| crystal | symmetry | case | method | remark | result | observed |
|---|---|---|---|---|---|---|
| NiO2 | P63mc | nanosheet, 2L | HSEsol | - | theoretical minimum vertical band gap 2.902 eV | - |
| Zn2SnCdTe4 | I-4 | - | HSE06 hybrid DFT | - | theoretical minimum vertical band gap 1.849 eV; hole effective mass mh* harmonically averaged over directions 0.477 m₀ | - |
| TlK2Cl3 | Immm | - | r2SCAN+D3(BJ)-ATM | - | theoretical minimum vertical band gap 4.354 eV | - |
| SnSrRb2Te4 | I-42m | (001) face, 11.9-Å-thick slab | DFT-LDA | - | theoretical minimum vertical band gap 0.975 eV | - |
| MgHgI2 | - | (11-20) film, about 8 Å thick (on the ordered crystal's own axes), with Cl for the outermost I | HSE06+D3(BJ) | - | theoretical minimum vertical band gap 2.617 eV | - |
| PdCsCl3 | Ibam | - | HSE06 hybrid DFT | - | theoretical minimum vertical band gap 3.210 eV | - |
| ZnHgBeTe3 | Imm2 | (010) face, 6.4-Å-thick slab | sX-LDA | - | theoretical minimum vertical band gap 1.652 eV | - |
| Al3B2As5 | Imm2 | (100) surface, 7.4 Å film | HSE06 hybrid DFT | - | theoretical minimum vertical band gap 1.083 eV | - |
| ordered Hg0.25Zn0.75Te | Cm | (010) face, 4.4-Å-thick slab | HSE06 hybrid DFT | - | theoretical minimum vertical band gap 2.769 eV | - |
| Ba2TeH2 | I4/mmm | (101) face, 12.4-Å-thick slab | HSE06 hybrid DFT | - | theoretical minimum vertical band gap 2.326 eV | - |
| CuAuF6 | P21/c | (010) face, 5.5-Å-thick slab | HSE06 hybrid DFT | - | theoretical minimum vertical band gap 1.754 eV | - |
| ZrRb2Cl4Br2 | C2/m | - | HSE06 hybrid DFT | - | theoretical minimum vertical band gap 4.550 eV | ZrRb2Cl4Br2 (alloy, Fm-3m): optical gap 3.78 eV (optical band gap) |
| Na2Cu2ZrS4 | C2/m | - | HSE12s | - | theoretical minimum vertical band gap 0.914 eV | - |
| Mg3SSe2 | Immm | (001) face, 11.4-Å-thick slab | HSE06 hybrid DFT | - | theoretical minimum vertical band gap 2.183 eV | - |
| BaH4O2Br2 | C2/c | (001) face, 15.2-Å-thick slab | HSE12s | - | theoretical minimum vertical band gap 5.681 eV | - |
| GaBaLiP2 | C2/m | - | HISS+SOC | - | theoretical minimum vertical band gap 1.693 eV; hole effective mass mh* harmonically averaged over directions 0.351 m₀ | - |
| MoSrO4 | Cmcm | - | vdW-DF-cx | - | theoretical minimum vertical band gap 4.174 eV | - |
| ordered In0.5Ga0.5Se | Pmma | - | HSE06+D3 | - | theoretical minimum vertical band gap 1.498 eV; hole effective mass mh* harmonically averaged over directions 0.326 m₀ | - |
| CdTe | Pbca | (010) face, 18.4-Å-thick slab | r2SCAN meta-GGA | - | theoretical minimum vertical band gap 1.695 eV | bulk CdTe (cubic, F-43m): band gap 1.44 eV (direct) |
| HgCd2S3 | P3m1 | - | PBEsol+D3(BJ) | - | theoretical minimum vertical band gap 0.575 eV | - |
| Cd2SSe | P3m1 | - | HSE06@PBE | - | theoretical minimum vertical band gap 1.540 eV | - |
| SbAsTe3 | Pnma | nanosheet, 2L | HSE06+D3 | - | theoretical minimum vertical band gap 1.212 eV | - |
| In2AgSbTe2 | Cmc21 | - | HSE06 hybrid DFT | - | theoretical minimum vertical band gap 0.525 eV | - |
| NaHF2 | Pnnm | (001) face, 8.6-Å-thick slab | GW (G0W0@r2SCAN) | doubtful | theoretical minimum vertical band gap 11.75 eV | - |